compound  space group  system  functional  result  lab value
Ca2Bi2Se5  P-3m1, #164  -  r2SCAN+rVV10  binding energy of a hydrogen-like acceptor 15.6 meV; orbital radius of a hydrogen-like acceptor 18.4 Å; binding energy of a hydrogen-like donor 7.6 meV; orbital radius of a hydrogen-like donor 37.5 Å; static permittivity that screens a point charge 25.7  -
CaMg11Zn12Se24  Pm, #6  -  HSEsol  theoretical band gap with spin-orbit coupling 2.74 eV; density 4.24 g/cm³; energy above competing phases 45 meV/atom  -
TiSn2O4  P42/mbc, #135  -  r2SCAN+rVV10  theoretical band gap 1.20 eV  band gap = 1.5 eV (powder, surface photovoltage spectroscopy)
Al2SeO6  Pnnm, #58  -  r²SCAN  depth of the self-trapped electron's level 2.48 eV; electron self-trapping energy 1.11 eV  -
PaOs  Pm-3m, #221  -  r²SCAN  magnetic moment 0.00 μB/atom  -
IrZn  P-6m2, #187  -  r²SCAN  bulk modulus 234 GPa  -
WMo  Fd-3m, #227  -  r²SCAN  bulk modulus 298 GPa  -
CaAl4  I4/mmm  (103) surface  r²SCAN  work function 4.20 eV  -